Computed values

Calculations on SiGeO4 (P1) with HSE06 hybrid DFT yield a first-shell Ge bond distance (max.) of 1.740 Å.

With vdW-DF3-opt1, we obtain for Rb2NbO3F (I4mm) a volume per atom of 16 Å³ per atom.

Experiment gives CdSnO3 (perovskite structure, Pnma) a longitudinal speed of sound of 6.33 km/s (polycrystal) and a transverse speed of sound of 3.38 km/s (polycrystal). With GGA-PBEsol, we obtain for CdSnO3 (R3c) a polycrystalline P-wave velocity of 5.900 km/s, a transverse acoustic velocity v_T in polycrystalline form of 3.108 km/s and a Debye temperature derived from elastic moduli of 446.8 K.

Calculations on VAu3 (R-3m) with PBEsol+DMFT yield a largest long-lived d-shell local moment in the paramagnetic state of 3.312 Bohr magnetons and a largest unscreened (instantaneous) d-shell local moment of 3.473 Bohr magnetons.

As measured, ZnO (P63mc) has a volume of 11.90 Å³/atom (293 K, diffraction). With DFT-LDA, we obtain for ZnO (F-43m) a volume per atom of 11 Å³ per atom.

With DFT-LDA, we obtain for RbGaGeBr2Cl4 (C2) a calculated band gap of 2.3 eV.

With r2SCAN meta-GGA, we obtain for AgAuSn8 (C222) (+2% biaxial strain in the (100) plane) a first-shell Au bond distance (max.) of 2.927 Å and a lattice strain perpendicular to the (100) planes of -1.757 %.

With GGA-PBEsol, we obtain for Ra4SO3 (C2/m) a mean electronic dielectric constant ε_∞ of 4.824 and a static refractive index n(0) averaged over directions of 2.196.

Calculations on Ca4N2ClI (R-3m) with DFT-LDA yield a m_e* of 0.52 m_0.

Calculations on La2AlSi (Amm2) with PET-OMAD-S (machine-learned potential) yield a G_H of 21.46 GPa, a VRH Young's modulus of 57.40 GPa, a ν (Hill average) of 0.337, a polycrystalline P-wave velocity of 4.096 km/s, a transverse acoustic velocity v_T in polycrystalline form of 2.029 km/s and a Debye temperature derived from elastic moduli of 227.4 K.

With AM05, we obtain for BaVNiSb2 (I-4m2) a net magnetization of 0.2 μB/atom.

With GGA-PBEsol, we obtain for CaPtCuGe2 (I-4m2) a volume per atom of 18 Å³ per atom.

With optPBE-vdW, we obtain for BaRhAsO6 (P312) a G_H of 39.55 GPa, a VRH Young's modulus of 104.5 GPa, an elastic stiffness c11 of 198.3 GPa, an elastic stiffness c12 of 100.7 GPa, an elastic stiffness c13 of 54.09 GPa and an elastic stiffness c33 of 113.9 GPa.

Calculations on TaW2VP4 (C2) with r2SCAN meta-GGA yield a density of states within about 0.2 eV of the Fermi energy of 0.460 states/eV per atom.

Calculations on RhSn (P63/mmc) with DFT-LDA (remark: without LO-TO splitting) yield a maximum zone-center phonon frequency (no LO-TO splitting) of 214 1/cm.

With optB88-vdW, we obtain for ScZnIn (F-43m) (remark: without LO-TO splitting) a maximum zone-center phonon frequency (no LO-TO splitting) of 222 1/cm.

With HSE06 hybrid DFT, we obtain for TaS2 (R-3m) a calculated band gap of 0.0 eV.

Calculations on Mg2CdPd3Zn2 (Immm) with rev-vdW-DF2 (remark: doubtful: it includes the strain energy of another functional's geometry) yield an enthalpy of formation of -0.5 eV atom⁻¹.

Calculations on KH2I (Pmmn) with BEEF-vdW (remark: doubtful: it relaxed to a cell whose proportions differ from the given one's by over 8%) yield a volume per atom of 32 Å³ per atom.

With GGA-PBEsol, we obtain for GaBP2 (P3m1) a lowest q = 0 optical phonon frequency ν_opt (minus sign if imaginary) of 114.5 1/cm.

Calculations on Li2InYSe4 (P2/m) with GGA-PBEsol yield a transverse acoustic velocity v_T in polycrystalline form of 2.342 km/s and a Debye temperature derived from elastic moduli of 277.3 K.

With r²SCAN+SOC, we obtain for Ca2Zn3STe4 (R3m) (remark: doubtful: it includes the strain energy of another functional's geometry) an enthalpy of formation of -1.0 eV atom⁻¹.

With EAM (force field), we obtain for PtAuAg2 (P4mm) a lowest q = 0 optical phonon frequency ν_opt (minus sign if imaginary) of 66.93 1/cm.

With HSE06 hybrid DFT, we obtain for Ti3Ru3C2N4 (P3m1) a volume per atom of 10 Å³ per atom.